Computed values

formula & symmetry & case & observed & method & remark & work function [eV] \\
\hline
tetragonal HfVNiSi$_{2}$ & I$\bar{4}$m2 & (100) facet, 5.6 Å slab & - & PBE & - & 4.24 \\
3R-calcium disilicide & - & (11$\bar{2}$0) facet, 7.6 Å slab & - & WC & - & 3.54 \\
monoclinic Rb$_{2}$CaHfSe$_{4}$ & C2/m & (010) facet, 6.1 Å slab & - & LDA & - & 3.77 \\
orthorhombic TaNbSb$_{2}$ & Imm2 & (100) facet, 3.7 Å slab & - & PBEsol & - & 4.82 \\
MoGeSi & I4mm & (110) surface, 9.2 Å film & - & optB88-vdW & - & 4.52 \\
trigonal Ta$_{3}$NbS$_{8}$ & P$\bar{3}$m1 & nanosheet, layer count 2 & - & optB88-vdW & - & 5.46 \\
monoclinic WMoSi$_{4}$ & C2/m & (100) facet, 7.8 Å slab & - & PBEsol & - & 4.48 \\
Nb2C & P-3m1 & (11-20) surface, 6.3 Å film & - & PBE & - & 3.37 \\
β-SrSi2 & I41/amd & (100) surface, 4.4 Å film & - & PBEsol & - & 2.92 \\
rhombohedral carbon & R$\bar{3}$m & nanosheet, layer count 3 & C (single-layer graphene, P63/mmc): work function 4.57 eV (monolayer) & r2SCAN & - & 4.35 \\
fluorite-type PtSn$_{2}$ & Fm$\bar{3}$m & (111) facet, 7.4 Å slab & - & WC & - & 4.17 \\
tetragonal bismuth oxysulfide & I4/mmm & (100) facet, 5.7 Å slab & - & SCAN & - & 4.51 \\
TiNiSi2 & - & (100) film, about 8 Å thick (on the ordered crystal's own axes) & - & rSCAN & - & 4.43 \\
ThCr2Si2-type Ba122 & - & (101) facet, 11.4 Å slab & BaFe2As2 (122-type iron arsenide, I4/mmm): work function 1.8 eV ((001) face, photoemission spectroscopy) & PW91 & doubtful & 4.14 \\
trigonal NiTeSe & P3m1 & (11$\bar{2}$0) facet, 5.6 Å slab & - & PBEsol & - & 4.94 \\
TiNb2MoN4 & P-6m2 & (11-20) surface, 5.8 Å film & - & r2SCAN & - & 3.65 \\